When gold is calculated with DFT-LDA, the mean atomic volume is 16.5 Å^3/atom. Experimentally, it has a volume of 16.88 Å³/atom (293 K, diffraction). When ordered W0.5Mo0.5O3 (Cmcm) (Cmcm ordered phase, 100% dissimilar pairs) is calculated with PET-OMat-S (machine-learned potential), the mean atomic volume is 14.3 Å^3/atom. We ran DFT-LDA on D022 tantalum trialuminide and found that its density of states N(E) averaged over approximately E_F ± 0.2 eV is 0.148 states/eV per atom. We ran DFT (PBEsol) on Ge3Sn (P63mc) and found that its D_calc is 5.436 g/cm3, its mean distance to the closest neighbouring atom is 2.505 Å, its unit-cell parameter a is 4.166 Å, its unit-cell parameter c is 13.68 Å and its average distance from the Sn site to its 4 nearest neighbors is 2.609 Å. We ran MACE-MPA-0 (machine-learned potential) on PbSn2Si (R3m) (remark: without LO-TO splitting) and found that its highest optical phonon frequency at Γ is 262 cm⁻¹. When bilayer lanthanum nickelate (Cmcm) is calculated with PBE+U, the largest atomic spin magnetic moment is 1.590 Bohr magnetons. Experiment gives La3Ni2O7 (Cmcm) an ordered moment of 0.66 μB (powder, for Ni, 4 K, muon spin rotation). When PbAl2HfO6 (P4/mmm) is calculated with DFT-LDA, the computed min. direct gap is 3.008 eV. When SnO2 (I-42d) is calculated with B3LYP, the computed min. direct gap is 4.135 eV. Measurements on SnO2 (P42/mnm) find a band gap of 3.7 eV (n-type). When FeRuBi2O6 (R3) is calculated with PET-OMat-S (machine-learned potential), the Hill shear modulus is 32.95 GPa, the Young's modulus (Voigt–Reuss–Hill average) is 89.41 GPa, the c11 is 187.4 GPa, the c12 is 127.7 GPa, the c13 is 70.90 GPa and the c33 is 104.5 GPa. We ran DFT (PBEsol) on AlInO3 (R3m) and found that its formation energy per atom is -2.37 eV per atom. When BaPbO3 (Imma) is calculated with GLLB-SC (remark: doubtful), the reciprocal of the direction-averaged inverse hole effective mass is 0.741 m_e. We ran DFT (PBE) on TiGeO4 (P21/c) and found that its formation energy per atom is -2.29 eV per atom. We ran DFT (PBEsol) on cesium hexaiodostannate double perovskite and found that its formation energy per atom is -1.14 eV per atom. When SrBa2TeO6 (R-3) is calculated with r2SCAN meta-GGA, the formation energy per atom is -2.62 eV per atom. We ran DFT-LDA on SnZrPb2O6 (Pmm2) and found that its computed min. direct gap is 2.323 eV. We ran DFT-LDA on ordered AlP0.5As0.5 (P3m1) (under uniaxial strain of +1.5% in the [11-20] direction, other dimensions fixed) and found that its mean distance to the closest neighbouring atom is 2.385 Å, its distance from arsenic to the closest atom in its first coordination shell is 2.419 Å and its longest As bond length in the first coordination shell is 2.442 Å. We ran DFT (PBE) on Y3Sc2InN6 (P2/m) and found that its min. optical phonon freq. at Γ (imag. as negative) is 66.77 cm⁻¹. When CdLiO2 (R-3m) is calculated with SevenNet-l3i5 (machine-learned potential), the formation energy per atom is -1.04 eV per atom. We ran DFT-LDA on Pt3Pd3FeMn (Amm2) and found that its density of states N(E) averaged over approximately E_F ± 0.2 eV is 0.838 states/eV per atom, its spin polarization near the Fermi level is -4.63 % and its largest atomic spin magnetic moment is 3.601 Bohr magnetons. We ran rev-vdW-DF2 on ordered GeS0.125Se0.875 (Cm) ((001) in-plane biaxial strain of +0.8%) (remark: doubtful) and found that its reciprocal of the direction-averaged inverse hole effective mass is 0.463 m_e. We ran rev-vdW-DF2 on orthorhombic SiSe2 (Ibam) (+1.5% biaxial strain in the (100) plane) and found that its min. optical phonon freq. at Γ (imag. as negative) is 53.55 cm⁻¹. We ran DFT (PBE) on ordered K0.5Na0.5Cl (P-3m1) ((0001) in-plane biaxial strain of +1.5%) and found that its computed E_gap is 4.87 eV. When CoFe7 (C2/m) (under uniaxial strain of -1.5% in the [001] direction) is calculated with DFT (PBE), the mean atomic volume is 11.4 Å^3/atom. When TiSiO4 (Cmmm) is calculated with r2SCAN meta-GGA, the electron band mass is 0.91 m_e. When ordered CoNiSi0.5Ge0.5 (Pm) (under uniaxial strain of +1.5% in the [001] direction) is calculated with DFT (PBEsol), the unit-cell parameter a is 4.924 Å, the cell length b is 3.687 Å, the unit-cell parameter c is 7.202 Å, the D_calc is 8.533 g/cm3, the mean distance to the closest neighbouring atom is 2.308 Å and the distance from cobalt to the closest atom in its first coordination shell is 2.253 Å. We ran DFT (PBE) on ordered AuGa0.5Al0.5S2 (I-4) (at 3 GPa) and found that its volumetric strain is -3.758 %. When dimolybdenum nitride (P-31m) is calculated with DFT (PBEsol), the D_calc is 9.543 g/cm3, the mean distance to the closest neighbouring atom is 2.057 Å, the unit-cell parameter a is 5.098 Å, the unit-cell parameter c is 4.776 Å and the average distance from the Mo site to its 3 nearest neighbors is 2.075 Å. When Mo2N (fcc, Fm-3m) is measured, the density is 9.46 g/cm³. We ran SCAN on WTaN2 (P-6m2) and found that its density of states N(E) averaged over approximately E_F ± 0.2 eV is 0.392 states/eV per atom and its mean carrier speed at the Fermi energy is 5.808 10⁵ m/s. When silver sulphide (Cmcm) (under uniaxial strain of -1.5% in the [100] direction) is calculated with DFT (PBEsol), the unit-cell parameter a is 4.581 Å, the cell length b is 7.062 Å, the unit-cell parameter c is 7.284 Å, the D_calc is 6.984 g/cm3, the mean distance to the closest neighbouring atom is 2.413 Å and the distance from silver to the closest atom in its first coordination shell is 2.387 Å. Experiment gives unstrained Ag2S (acanthite, P21/c) a density of 7.2 g/cm³. We ran GFN1-xTB (tight binding) on ordered In0.5Ga0.25Al0.25N (I-4) ((001) in-plane biaxial strain of +3%) and found that its strain energy is 9.118 meV atom⁻¹ and its average in-plane stress (tensile positive) is 3.320 GPa. When a 2D sheet of tin monoselenide (strained -2% along both in-plane axes) is calculated with DFT (PBEsol), the computed E_gap is 0.65 eV. When Cd2AsI (R-3m) is calculated with DFT (PBE), the formation energy per atom is -0.23 eV per atom.